1. ScBiFe2O6 (space group R3), spins alternating (0001) planes: HISS calculated energy band gap 3.66 eV
2. Al4CO4 (space group Cmc21), +1% biaxial strain in the (001) plane: M06-HF calculated E_g^dir 10.30 eV
3. B19 TiPt, +1.5% uniaxial strain along [010]: WC average volume per atom 15.3 Å3/atom; vs measured: unstrained TiPt (Pm-3m): volume 16.26 Å³/atom (diffraction)
4. V3InN (space group Cmcm): BEEF-vdW calculated energy band gap 0.00 eV